Simulation summary

Compound	Space group	Case	measured	Theory	Remark	Result
hexagonal ZnTe	No. 186	+2.4% isotropic strain within the (0001) plane	unstrained ZnTe (P63mc): volume = 27.59 Å³/atom (diffraction)	PET-OMat-S (machine-learned potential)	-	atomic volume 30.7 Å³/atom
Ga4 Hg1 S1 Sb4	No. 160	same cell size and shape as HgIn₄Sb₄S	-	DFT-r2SCAN	-	calculated band gap E_g 0.00 eV
Ga1 Li1 O2	No. 141	-	Ga1 Li1 O2 (Pna21): thermal conductivity = 17 W/(m K) (single crystal, 295 K, 3-omega)	DFT-PBEsol	-	softest optical mode frequency at q = 0 (negative if unstable) 172.8 1/cm; isotropic average of the lattice thermal conductivity tensor at 300 K 8.768 W/mK; in-plane (⊥ c) lattice thermal conductivity at 300 K 8.877 W/mK; average lattice thermal conductivity of the isotopically pure crystal at 300 K 8.805 W/mK
ZrMo2O8	C2/c	+1% uniaxial strain along [100]	-	DFT-r2SCAN	-	elastic strain energy 0.374 meV per atom; longitudinal stress in uniaxial tension (+) or compression (−) 0.933 GPa
In3BN2P2	P3m1	-	-	DFT-HSE06	-	atomic volume 16.9 Å³/atom
O4 Sr3 Zn1	No. 121	-	-	DD-RSH-CAM	-	calculated E_g^dir 5.210 eV
Co2 W1	No. 71	-	-	PET-OMat-S (machine-learned potential)	without LO-TO splitting	top zone-centre optical mode 229 1/cm
As4 Be1 Si2 Zn1	No. 82	-	-	DFT-HSE06	-	formation energy per atom -0.29 eV atom⁻¹
C2 Nb1 Ti2	No. 166	-	-	DFT-HSE06	-	atomic volume 12.3 Å³/atom
Ga2 La2 Se1 Te3	No. 6	-	-	DFT-PBEsol	-	reciprocal of the direction-averaged inverse hole effective mass 0.249 m_e; VRH shear modulus G 36.87 GPa; Hill-averaged Young's modulus 91.23 GPa; maximum zone-centre vibrational frequency of the computational cell 191.7 1/cm; ΔE_mix vs. Pmc21 LaGaSe₂ and Pmc21 LaGaTe₂ -0.498 meV per atom; VRH Poisson's ratio 0.237
Mg3 S2 Se2 Te2 Zn3	No. 1	-	-	r2SCAN+D4	-	ΔE_mix vs. Cm Zn₃SSeTe and Cm Mg₃SSeTe 22.65 meV per atom
Ag4 Ba3 Sr1 Te6	No. 8	-	-	r2SCAN+SOC	doubtful: it includes the strain energy of another functional's geometry	formation energy per atom -1.22 eV atom⁻¹
YAu2Tl	Fm-3m	-	-	DFT (LDA)	-	D(E) averaged from about 0.2 eV below to about 0.2 eV above E_F 0.395 states/eV per atom; Fermi-surface average of v_F 8.992 10⁵ m/s
3R-NbS₂	-	+2.25% shear, axes [11-20] and [1-100]	unstrained NbS2 (2H, P63/mmc): band gap = 0 eV (a metal, no gap)	HSE06+D3(BJ)	-	calculated band gap E_g 0.00 eV
Cl6 Cs2 Na1 Rh1	No. 225	-	-	DFT-PBEsol	-	atomic volume 26.5 Å³/atom
I1 La1 Na2 O6	No. 148	+1% isotropic strain within the (11-20) plane	-	r2SCAN+rVV10	-	elastic strain energy 1.505 meV per atom; mean in-plane normal stress in the tension-positive convention 1.732 GPa